Calculated properties

GeSiC3 in R-3m; rVV10; V/N: 10.6 Å^3/atom
γ-CuBr in F-43m, cubic; PBEsol+SOC; enthalpy of formation: -0.32 eV atom⁻¹ [experimental value: formation enthalpy = -0.5421 eV/atom (298 K)]
MoV4C4 in I4/m, tetragonal; GGA-PBEsol; B0: 275 GPa
AlB3SbAs3 in Pm, monoclinic; r²SCAN (remark: without LO-TO splitting); highest optical phonon frequency at Γ: 652 cm⁻¹
NaPS2 in C2/c, monoclinic; TASK; harmonic average of the effective mass of holes over crystal directions: 0.979 m₀
In4K in I4/mmm, tetragonal; HSEsol; V/N: 28.8 Å^3/atom
ThNCl in P4/nmm, tetragonal; GGA-PBEsol; calculated VBM–CBM gap: 2.25 eV [experimental value: band gap = 3.79 eV (UV-vis diffuse reflectance)]
W3TaCN3 in Pmm2, orthorhombic; r2SCAN-L; enthalpy of formation: -0.50 eV atom⁻¹